Computed values

GdRuO4 in P21/c, (001) surface, 10.8 Å film / MS-B86bl (remark: not the ground state; doubtful) / CBM depth below vacuum 4.29 eV
cubic cobalt iron silicide (Co<sub>2</sub>FeSi) in Pm-3m / r²SCAN / average DOS within approximately ±0.4 eV of the Fermi level 0.392 states/eV per atom / spin polarization near E<sub>F</sub> -30.06 % / highest spin magnetic moment among all atomic sites 3.174 μB [experiment: Co2FeSi (L2_1 full Heusler, Fm-3m): ordered moment = 2.6 μB (for Fe, 300 K, XMCD at L2)]
orthorhombic La-Rh-Au compound La<sub>3</sub>RhAu (100) surface in Cmcm, 8.2 Å thick film / PBEsol / workfunction 2.89 eV
Zr2NbAu in P4/mmm / r²SCAN / average DOS within approximately ±0.2 eV of the Fermi level 0.953 states/eV per atom / avg. Fermi velocity v<sub>F</sub> 3.985 10⁵ m/s
monoclinic potassium arsenide (KAs<sub>2</sub>) in C2/m, (010) face, 10.9 Å thick film / HSE06 / mean nearest-neighbour distance 2.675 Å / extent of the slab's atomic coordinates along the surface normal 10.14 Å / shortest interatomic distance 2.277 Å
monoclinic Ga<sub>7</sub>P<sub>3</sub>As<sub>2</sub>Sb<sub>2</sub> in Cm, substitutional C impurity at the P site (C<sub>P</sub>) (site 1 of 3), sublattice concentration 1/9 / r2SCAN+D3(BJ) / calculated gap between the highest occupied and lowest unoccupied levels 0.000 eV
tetragonal Cr-Co compound CrCo<sub>3</sub> in P4/mmm, substitutional Ir impurity at the Co site (Ir<sub>Co</sub>) (next to 8 Co and 4 Cr), sublattice concentration 1/24 / r2SCAN+rVV10 (remark: doubtful) / average DOS within approximately ±0.4 eV of the Fermi level 0.900 states/eV per atom / spin polarization near E<sub>F</sub> -40.13 % / total spin moment m<sub>s</sub> of the cell 39.66 μB / highest spin magnetic moment among all atomic sites 2.523 μB
Ba2Cu2PSb in Amm2 / PBEsol / lattice constant a 9.342 Å / unit-cell parameter b 4.350 Å / length of lattice vector c 7.541 Å / density ρ 6.009 g/cm3 / mean nearest-neighbour distance 2.785 Å / average nearest-neighbor distance around Sb (CN = 3) 2.513 Å
monoclinic CuBSSe (010) surface in Cc, 3.6 Å thick film / PBEsol / valence band maximum below the vacuum level 5.58 eV
SbSeO, two-dimensional crystal / PBEsol / CBM depth below vacuum 3.62 eV
tetragonal indium titanium zinc nitride (In<sub>2</sub>TiZnN) in P4/mmm / PBEsol+DMFT / maximum long-time d-shell magnetic moment in the paramagnetic phase 0.344 μB / instantaneous d-shell moment (maximum over sites) 1.630 μB / mass enhancement factor 1.269
trigonal rubidium cobalt bismuth chloride (RbCoBiCl<sub>6</sub>) in P312 / HISS / total magnetic moment per atom 0.33 μB/atom
monoclinic GaAlB<sub>2</sub>P<sub>4</sub> in Cm / vdW-DF-cx / calculated energy gap 0.65 eV
tetragonal Ta-V-Cr compound Ta<sub>2</sub>VCr in P4/mmm / r²SCAN / V/N 15.2 Å³/atom
monoclinic indium aluminum phosphide (In<sub>3</sub>Al<sub>2</sub>P<sub>5</sub>) in C2/m / HSE06 / average DOS within approximately ±0.4 eV of the Fermi level 0.345 states/eV per atom
WC-type zirconium monotelluride / r²SCAN / average DOS within approximately ±0.4 eV of the Fermi level 0.224 states/eV per atom